Q: What does PBE+D3(BJ) give for ZnSnO2 in P4mm, No. 99?
A: The cell volume per atom is 16.8 Å3/atom.

Q: What does MEAM (force field) give for MnCoFe2 in R3m, No. 160 (-1.5% isotropic strain within the (0001) plane)?
A: The cell volume per atom is 11.5 Å3/atom.

Task: estimate the MACE-MPA-0 (machine-learned potential) result for Hf2GeSiO8 in I-4, No. 82 (+3% isotropic strain within the (110) plane).
Answer: cell volume per atom 10.6 Å3/atom

Q: What does DFT-LDA give for GeBiInS4 in R3m, No. 160?
A: The cell volume per atom is 21.5 Å3/atom.

Q: What does DFT (PBE) give for MoNbCN in P3m1, No. 156?
A: The cell volume per atom is 10.8 Å3/atom.

Task: estimate the DFT (PBE) result for AlCuAgPt in Pmmm, No. 47 (at p = 9 GPa).
Answer: cell volume per atom 14.1 Å3/atom

Task: estimate the DFT (PBE) result for Co2PdPt in C2/m, No. 12.
Answer: cell volume per atom 13.6 Å3/atom

Q: What does AM05 give for KCoF3 in P4/mmm (-1% uniaxial strain along [100])?
A: The cell volume per atom is 13.3 Å3/atom.
Experiment gives unstrained KCoF3 (Pm-3m) a volume of 13.49 Å³/atom (diffraction).